Simulation summary

Formula	Space group	System	experimental value	Theory	Result
CsCl-type AgY (110)	-	-	-	r2SCAN	surface energy 1.08 J m-2
cesium copper niobium telluride (Cs3Cu3Nb2Te8)	C2/c, No. 15	-	-	r2SCAN+rVV10	formation energy per atom -0.70 eV per atom
neptunium aluminum silicide (NpAl2Si)	P4/mmm, No. 123	-	-	r2SCAN	crystal density 7.30 g/cm^3; cohesive energy E_c 4.40 eV per atom; Fermi-level density of states 0.786 per eV per atom
Li2W2O7 (lithium ditungstate)	I4/mmm, No. 139	-	Li2W2O7 (P-1): volume = 12.26 Å³/atom (diffraction)	r2SCAN+D4	atomic volume 11.4 A^3/atom
0.95-micrometre layer of Ga4As3P containing 1 × 10¹⁵ dopant atoms per cubic centimetre	-	-	-	PBEsol	formation energy with respect to the binary compounds 6.2 meV/atom
MoTe2: monolayer MoTe2 with 1 N, 1 O and 1 H added, and 1 Mo removed, structure 8be3e7	-	-	-	PBEsol	energy change from the start 0.12 eV
Np-Sn compound NpSn3	Pm-3m, No. 221	-	ordered moment = 0.29 μB (AuCu3 type, for Np, from Mössbauer effect, not neutrons)	r2SCAN	maximum local moment m_max 3.84 μ_B; J_s 0.00 T; absolute spin polarisation at the Fermi level 0.0 %; min(E_non-FM) − E_FM -124.8 meV per magnetic atom
strontium magnesium copper phosphide (Sr2Mg2CuP3)	P63/mmc, No. 194	-	-	HSE06	calculated energy band gap 1.20 eV
MgO: MgO with 2 B and 1 H added, and 2 Mg removed, in charge state +1, structure 811c67	-	-	-	PBEsol	energy change from the start 0.70 eV
RbAu4Sn5	I-4	-	-	r2SCAN	crystal density 8.35 g/cm^3; energy relative to competing phases 87 meV/atom; cohesive energy E_c 3.20 eV per atom; Fermi-level density of states 0.38 per eV per atom
potassium zirconium niobium telluride (K2Zr11NbTe8)	Cmmm, No. 65	-	-	r2SCAN	crystal density 5.78 g/cm^3; energy relative to competing phases 8 meV/atom
monoclinic Y2O3	C2/m	-	density = 5.41 g/cm³ (monoclinic, theoretical (X-ray) density); Y2O3 (Ia-3): cohesive energy = 7.257 eV per atom (heats of formation)	r2SCAN	crystal density 5.45 g/cm^3; energy relative to competing phases 34 meV/atom; cohesive energy E_c 7.19 eV per atom
Te in 15 µm of silicon, doped to 6e14 cm⁻³	-	-	-	drift-diffusion with capture rates from HSE06-corrected PBE levels and PBE couplings	dark current density (log10) -18.6 A/cm²
lead magnesium iodide (PbMgI4)	P-3m1, No. 164	-	-	r2SCAN+rVV10	calculated smallest direct gap 2.94 eV
EuNi2Ga3	Cmcm	-	-	r2SCAN	maximum local moment m_max 6.81 μ_B; J_s 0.00 T; absolute spin polarisation at the Fermi level 0.0 %; min(E_non-FM) − E_FM -6 meV per magnetic atom
titanium platinum hydride (TiPtH)	P4/nmm, No. 129	(110) surface	-	r2SCAN	surface energy 2.05 J m-2
Bi2UO6 (bismuth uranate)	P-3m1, No. 164	element: O, temperature: 1200, vacancies: 2	-	PET-OMat, by classical dynamics	log₁₀ of the oxygen self-diffusion coefficient (or its upper limit) from molecular dynamics with a universal machine-learning potential at 1200 K with 2% of O sites vacant -5.35 cm²/s; log₁₀ σ_O (ionic, 1200 K, 2% of O sites vacant, universal-potential MD, value or upper limit) 0.61 S/cm; O diffusion activation energy E_a (2% of O sites vacant, MD with a universal MLIP) 0.35 eV
cadmium bromide (CdBr)	P-3m1, No. 164	(01-12) surface	-	r2SCAN+rVV10	surface energy 0.24 J m-2
Zn2Sr4SiSb3	Cm, No. 8	-	-	PBEsol	atomic volume 29.7 A^3/atom
InTe2	R-3m	-	-	r2SCAN+rVV10	magnetization M 0.00 μ_B/atom
HgGeO3	R-3, No. 148	-	-	r2SCAN+rVV10	calculated smallest direct gap 0.74 eV
Pd6As2P	C2/m, No. 12	-	-	r2SCAN	crystal density 9.60 g/cm^3; cohesive energy E_c 4.10 eV per atom; Fermi-level density of states 0.474 per eV per atom
Cs2PdBr4	P42/mnm	-	-	r2SCAN+rVV10	atomic volume 40.0 A^3/atom
strontium scandium rhodium oxide (Sr3ScRhO6)	R-3c, No. 167	-	-	r2SCAN	magnetization M 0.00 μ_B/atom